Benchmark for Na5P3O10 (C2/c)

Volume. Calculations give 12.58 Å³/atom with r2SCAN+rVV10 and 12.85 Å³/atom with r2SCAN meta-GGA. Measurements give 13.08 Å³/atom (diffraction).

Formation energy. Calculations give -2.42 eV/atom with r2SCAN meta-GGA and -2.451 eV/atom with r2SCAN+rVV10. Experiment gives -1054 kcal/mol, or -2.5392 eV/atom (formation enthalpy, form II, 298 K) and -1059.1 kcal/mol, or -2.5515 eV/atom (formation enthalpy, II, 298 K).